Simulation summary

r2SCAN+rVV10 gives LuYO3 (Pnma) a magnetic moment of 0.0 μB/atom.

DFT (r2SCAN) predicts that monoclinic Y$_{2}$RhZn (#11) has a shear modulus μ of 20 GPa and an elastic modulus of 56 GPa.

DFT (r2SCAN) predicts that cubic Ac$_{2}$ZnIn (#225) has a shear modulus μ of 21 GPa and an elastic modulus of 53 GPa.

r2SCAN+rVV10 predicts that triclinic Bi$_{7}$PtSb$_{24}$Se$_{48}$ (#1) has a magnetic moment of 0.0 μB/atom.

DFT (r2SCAN) predicts that tetragonal MnPt (110) (#123) has a specific surface energy of 2.1 J/m^2.

DFT (r2SCAN) gives mullite-type Bi$_{2}$Ga$_{4}$O$_{9}$ a calculated energy band gap of 3.4 eV. When it is measured, the band gap is 2.75 eV (powder).

the study of a defect (r2SCAN, against HSE06's band edges) gives the Ge$_{Ta}$ defect in monoclinic LaTaO$_{4}$ (#14) a defect formation energy at mid-gap under the most favorable growth conditions of 0.69 eV.

DFT (r2SCAN) predicts that monoclinic Pb$_{3}$GeO$_{5}$ (#4) has a density ρ of 8.29 g cm⁻³, an E$_{compound}$ − E$_{competing}$ phases of -3 meV atom⁻¹ and a cohesion energy of 4.42 eV atom⁻¹.